DFT-PBE run on MoFe2B4 (space group Immm) finished: unit-cell parameter a = 2.983 angstrom, length of lattice vector b = 3.093 angstrom, lattice parameter c = 12.59 angstrom, mass per unit volume = 7.172 g/cm3, nearest-neighbor distance averaged over all atoms = 1.944 angstrom, shortest Fe–neighbor distance in the first coordination shell = 2.060 angstrom; vs experiment: a = 2.987, b = 3.097, c = 12.75 Å (single crystal, 293 K, single-crystal X-ray diffraction, on the paper's own axes)
PBE+U run on monoclinic Sr2FeAs2O8 (space group C2/m) finished: unit-cell parameter a = 12.04 angstrom, length of lattice vector b = 5.425 angstrom, lattice parameter c = 6.887 angstrom, angle β between the conventional lattice vectors a and c = 108.5 °
DFT-PBEsol run on orthorhombic CoAuSn8 (space group C222), uniaxial strain ∥ [100]: -2% finished: unit-cell parameter a = 6.280 angstrom, length of lattice vector b = 11.40 angstrom, lattice parameter c = 6.420 angstrom, mass per unit volume = 8.715 g/cm3, nearest-neighbor distance averaged over all atoms = 2.679 angstrom, shortest Sn–neighbor distance in the first coordination shell = 2.645 angstrom
DFT-PBE run on Cd6S3Se2Te (space group P3m1), +0.75% biaxial strain in the (0001) plane finished: unit-cell parameter a = 4.357 angstrom, lattice parameter c = 21.10 angstrom, mass per unit volume = 5.056 g/cm3, nearest-neighbor distance averaged over all atoms = 2.620 angstrom, shortest Se–neighbor distance in the first coordination shell = 2.664 angstrom, d_max from Se to its first coordination shell = 2.689 angstrom
DFT-PBE run on monoclinic PtNi3Si4 (space group P21), uniaxial strain ∥ [001]: +1.5% finished: unit-cell parameter a = 5.298 angstrom, length of lattice vector b = 5.731 angstrom, lattice parameter c = 6.904 angstrom, mass per unit volume = 7.660 g/cm3, nearest-neighbor distance averaged over all atoms = 2.323 angstrom, shortest Si–neighbor distance in the first coordination shell = 2.272 angstrom
DFT-r2SCAN run on MoSSe, atomically thin sheet finished: unit-cell parameter a = 3.251 angstrom, length of lattice vector b = 5.625 angstrom, nearest-neighbor distance averaged over all atoms = 2.445 angstrom, thickness between the outermost atoms = 3.345 angstrom, shortest Se–neighbor distance in the first coordination shell = 2.527 angstrom, d_max from Se to its first coordination shell = 2.535 angstrom
DFT (LDA) run on orthorhombic Co3Cu2 (space group Immm), uniaxial strain ∥ [100]: +1.6% finished: unit-cell parameter a = 2.474 angstrom, length of lattice vector b = 3.473 angstrom, lattice parameter c = 12.13 angstrom, mass per unit volume = 9.684 g/cm3, nearest-neighbor distance averaged over all atoms = 2.417 angstrom, shortest Cu–neighbor distance in the first coordination shell = 2.410 angstrom
DFT-PBEsol run on ferroelectric lithium tantalate, uniaxial strain ∥ [0001]: +1.6% finished: unit-cell parameter a = 5.116 angstrom, lattice parameter c = 13.99 angstrom, mass per unit volume = 7.410 g/cm3, nearest-neighbor distance averaged over all atoms = 1.939 angstrom, shortest Li–neighbor distance in the first coordination shell = 2.042 angstrom, d_max from Li to its first coordination shell = 2.277 angstrom; vs experiment: unstrained LiTaO3 (3m, R3c): density 7.45 g/cm³ (single crystal); unstrained LiTaO3 (rhombohedral perovskite, R3c): a = 5.153, c = 13.78 Å